PBE0@PBE gives CsNaTe [P4/nmm] (cell parameters taken from CsNaSe) a calculated E_g of 3.8 eV. LDA predicts that ordered InP₀.₂₅As₀.₇₅ [R3m] (uniaxially strained by +1.2% along [112̄0]) has a calculated E_g of 0.0 eV. WC predicts that Ta₂NbN₃ [P6̄] has a calculated E_g of 0.0 eV. GW (G0W0 from LDA) predicts that InGa₂P₃ [P3m1] (+1% (0001) biaxial strain) has a calculated E_g of 1.6 eV. PBEsol predicts that MnFe₃Ni₃Co [Pmm2] (P = 9 GPa) has a calculated E_g of 0.0 eV. PBEsol gives rhombohedral perovskite potassium niobate (-0.8% (0001) biaxial strain) a calculated E_g of 2.3 eV. PBEsol gives EuGe2-type calcium disilicide (-0.75% (112̄0) biaxial strain) a calculated E_g of 0.0 eV. As measured, unstrained CaSi2 (3-layer polytype, R-3m) has a band gap of 0 eV (metallic, no gap). r²SCAN gives IrWO₅ [Amm2] (uniaxially strained by +2% along [010]) a calculated E_g of 0.0 eV.